Computed values

ordered Ag<sub>3</sub>Sn<sub>0.5</sub>Ge<sub>0.5</sub> (Pmm2)
functional: GGA-PBE
density: 9.330 g/cm³
mean distance to the nearest neighbour: 2.926 Å
lattice constant a: 4.831 Å
lattice constant b: 6.045 Å
lattice constant c: 5.111 Å
mean distance from the Ag site to its 12 nearest neighbours: 2.977 Å

In<sub>2</sub>NSb (R3m)
functional: GGA-PBEsol
density: 6.929 g/cm³
mean distance to the nearest neighbour: 2.475 Å
lattice constant a: 3.421 Å
lattice constant c: 51.85 Å
mean distance from the N site to its 4 nearest neighbours: 2.141 Å

PbZn<sub>5</sub>SeTe<sub>5</sub> (P3m1)
functional: GGA-PBE
density: 5.591 g/cm³
mean distance to the nearest neighbour: 2.672 Å
lattice constant a: 4.340 Å
lattice constant c: 22.78 Å
mean distance from the Zn site to its 4 nearest neighbours: 2.655 Å

ordered HgS<sub>0.5</sub>Te<sub>0.5</sub> (Cm)
functional: r²SCAN
density: 7.606 g/cm³
mean distance to the nearest neighbour: 2.636 Å
lattice constant a: 29.01 Å
lattice constant b: 4.426 Å
lattice constant c: 7.658 Å
β of the conventional cell: 94.92 °

V<sub>2</sub>SiN (P4/mmm)
functional: GGA-PBE
remark: not the ground state
density: 5.036 g/cm³
mean distance to the nearest neighbour: 2.266 Å
lattice constant a: 3.204 Å
lattice constant c: 4.623 Å
mean distance from the V site to its 6 nearest neighbours: 2.281 Å

BAl2AsSb2 (P3m1)
functional: GGA-PBE
density: 4.424 g/cm³
mean distance to the nearest neighbour: 2.385 Å
lattice constant a: 4.047 Å
lattice constant c: 10.14 Å
mean distance from the B site to its 4 nearest neighbours: 2.362 Å

Ge3N4 (I-43d)
functional: r²SCAN
density: 5.755 g/cm³
mean distance to the nearest neighbour: 1.847 Å
lattice constant a: 6.812 Å
shortest distance from Ge to another atom: 1.847 Å
experiment: Ge3N4 (hexagonal): density = 5.25 g/cm³ (powder, 298 K)

vacancy-ordered double perovskite Cs2SnCl6 (Fm-3m), -1% biaxial strain in the (001) plane
functional: GGA-PBE
density: 3.241 g/cm³
mean distance to the nearest neighbour: 2.763 Å
shortest distance from Cs to its first shell of neighbours: 3.764 Å
longest distance from Cs to its first shell of neighbours: 3.799 Å
strain normal to the (001) plane: 0.935 %

PbGe (R-3m)
functional: DFT-LDA
density: 8.941 g/cm³
mean distance to the nearest neighbour: 2.646 Å
lattice constant a: 3.427 Å
lattice constant c: 30.66 Å
mean distance from the Pb site to its 4 nearest neighbours: 3.274 Å

cubic SrTiO3 (Pm-3m), +0.8% biaxial strain in the (001) plane
functional: DFT-LDA
density: 5.231 g/cm³
mean distance to the nearest neighbour: 2.094 Å
shortest distance from Sr to its first shell of neighbours: 2.735 Å
longest distance from Sr to its first shell of neighbours: 2.752 Å
strain normal to the (001) plane: -0.448 %
experiment: unstrained SrTiO3 (perovskite, Pm-3m): density = 5.12 g/cm³ (from unit-cell volume)

ZrNbO<sub>4</sub> (P-4m2)
functional: GGA-PBEsol
density: 6.431 g/cm³
mean distance to the nearest neighbour: 2.058 Å
lattice constant a: 3.559 Å
lattice constant c: 5.060 Å
mean distance from the Nb site to its 4 nearest neighbours: 2.042 Å

NiCu (P-6m2)
functional: DFT-LDA
density: 9.718 g/cm³
mean distance to the nearest neighbour: 2.440 Å
lattice constant a: 2.440 Å
lattice constant c: 4.052 Å
mean distance from the Cu site to its 12 nearest neighbours: 2.454 Å

Mg<sub>2</sub>Ni (I4/mcm)
functional: DFT-LDA
density: 3.692 g/cm³
mean distance to the nearest neighbour: 2.594 Å
lattice constant a: 6.093 Å
lattice constant c: 5.201 Å
shortest distance from Ni to another atom: 2.594 Å
experiment: Mg2Ni (Mg2Ni type, P6222): density = 3.46 g/cm³

cubic germanium telluride (Fm-3m)
functional: GGA-PBE
density: 6.126 g/cm³
mean distance to the nearest neighbour: 3.005 Å
lattice constant a: 6.010 Å
mean distance from the Te site to its 6 nearest neighbours: 3.005 Å
experiment: density = 6.14 g/cm³ (halite), a = 5.996 Å (rock salt)

Sn<sub>3</sub>Sb<sub>4</sub> (P6<sub>3</sub>/m), under an applied pressure of 3 GPa
functional: GGA-PBEsol
density: 7.907 g/cm³
mean distance to the nearest neighbour: 3.158 Å
shortest distance from Sn to its first shell of neighbours: 3.147 Å
longest distance from Sn to its first shell of neighbours: 3.267 Å
change in volume: -9.780 %

Bi2O2Se (I4/mmm)
functional: GGA-PBEsol
density: 9.656 g/cm³
mean distance to the nearest neighbour: 2.502 Å
lattice constant a: 3.871 Å
lattice constant c: 12.14 Å
mean distance from the Bi site to its 4 nearest neighbours: 2.313 Å
experiment: a = 3.89 Å (body-centred tetragonal layered, X-ray diffraction)

Sn<sub>2</sub>SbTaO<sub>6</sub> (Amm2)
functional: rev-vdW-DF2
density: 6.386 g/cm³
mean distance to the nearest neighbour: 2.046 Å
lattice constant a: 6.382 Å
lattice constant b: 3.832 Å
lattice constant c: 13.53 Å
mean distance from the Ta site to its 4 nearest neighbours: 1.924 Å

ZrPtSSe<sub>3</sub> (P3m1)
functional: PBE+D3(BJ)
density: 7.039 g/cm³
mean distance to the nearest neighbour: 2.558 Å
lattice constant a: 3.704 Å
lattice constant c: 11.02 Å
mean distance from the Zr site to its 6 nearest neighbours: 2.630 Å

Cu3PdN (Pm-3m), -1.5% biaxial strain in the (110) plane
functional: GGA-PBE
density: 8.901 g/cm³
mean distance to the nearest neighbour: 2.087 Å
shortest distance from N to its first shell of neighbours: 1.916 Å
longest distance from N to its first shell of neighbours: 1.946 Å
strain normal to the (110) plane: 1.650 %

ordered CdS<sub>0.5</sub>Te<sub>0.5</sub> (Pmmn)
functional: GGA-PBEsol
density: 6.848 g/cm³
mean distance to the nearest neighbour: 2.732 Å
lattice constant a: 3.955 Å
lattice constant b: 5.755 Å
lattice constant c: 8.193 Å
mean distance from the Cd site to its 6 nearest neighbours: 2.863 Å

NiPd (P6<sub>3</sub>/mmc)
functional: GGA-PBE
density: 10.26 g/cm³
mean distance to the nearest neighbour: 2.633 Å
lattice constant a: 2.696 Å
lattice constant c: 8.496 Å
mean distance from the Ni site to its 12 nearest neighbours: 2.664 Å

ScB<sub>2</sub>N<sub>3</sub> (Amm2)
functional: rev-vdW-DF2
density: 3.197 g/cm³
mean distance to the nearest neighbour: 1.547 Å
lattice constant a: 5.307 Å
lattice constant b: 2.696 Å
lattice constant c: 15.77 Å
mean distance from the Sc site to its 3 nearest neighbours: 2.026 Å

GeBiSbSe<sub>4</sub> (R3m)
functional: rev-vdW-DF2
density: 6.442 g/cm³
mean distance to the nearest neighbour: 2.836 Å
lattice constant a: 4.077 Å
lattice constant c: 38.64 Å
mean distance from the Se site to its first shell of neighbours: 2.909 Å

InAlCuO<sub>4</sub> (R3m)
functional: GGA-PBE
density: 5.551 g/cm³
mean distance to the nearest neighbour: 1.953 Å
lattice constant a: 3.341 Å
lattice constant c: 25.01 Å
mean distance from the Cu site to its 4 nearest neighbours: 1.984 Å

InGaSe<sub>3</sub> (R32)
functional: GGA-PBEsol
density: 5.989 g/cm³
mean distance to the nearest neighbour: 2.613 Å
lattice constant a: 6.710 Å
lattice constant c: 17.98 Å
mean distance from the Se site to its 4 nearest neighbours: 2.682 Å

Sr2ZrTiO6 (P4mm)
functional: GGA-PBEsol
density: 5.213 g/cm³
mean distance to the nearest neighbour: 2.101 Å
lattice constant a: 4.003 Å
lattice constant c: 8.156 Å
shortest distance from Ti to another atom: 1.812 Å

LuPb<sub>2</sub>AsSe<sub>6</sub> (P4/mmm)
functional: r²SCAN
density: 6.586 g/cm³
mean distance to the nearest neighbour: 2.729 Å
lattice constant a: 5.203 Å
lattice constant c: 10.60 Å
mean distance from the Se site to its first shell of neighbours: 2.592 Å

BC8 tin
functional: DFT-LDA
density: 6.522 g/cm³
mean distance to the nearest neighbour: 2.814 Å
lattice constant a: 7.849 Å
mean distance from the Sn site to its 4 nearest neighbours: 2.815 Å
experiment: Sn (body-centred tetragonal, I41/amd): density = 7.28 g/cm³

TiTaAl<sub>2</sub> (P4/mmm)
functional: GGA-PBE
density: 7.153 g/cm³
mean distance to the nearest neighbour: 2.829 Å
lattice constant a: 4.001 Å
lattice constant c: 4.100 Å
mean distance from the Al site to its 12 nearest neighbours: 2.853 Å

YInTaNbO<sub>8</sub> (P2)
functional: r²SCAN
density: 6.734 g/cm³
mean distance to the nearest neighbour: 1.964 Å
lattice constant a: 5.003 Å
lattice constant b: 5.746 Å
lattice constant c: 5.199 Å
β of the conventional cell: 92.69 °

TaW<sub>2</sub>Mo<sub>2</sub>C<sub>5</sub> (P-6m2), ordered P-6m2 structure with 7% unlike-atom pairs
functional: GGA-PBEsol
density: 12.72 g/cm³
mean distance to the nearest neighbour: 2.186 Å
lattice constant a: 2.919 Å
lattice constant c: 28.32 Å

cuprite cuprous oxide, under biaxial strain of +0.75% in the (001) plane
functional: GGA-PBEsol
density: 6.260 g/cm³
mean distance to the nearest neighbour: 1.834 Å
shortest distance from O to its first shell of neighbours: 1.834 Å
longest distance from O to its first shell of neighbours: 1.834 Å
strain normal to the (001) plane: -1.345 %
experiment: unstrained Cu2O (cuprite, Pn-3m): density = 6.14 g/cm³ (from specific gravity)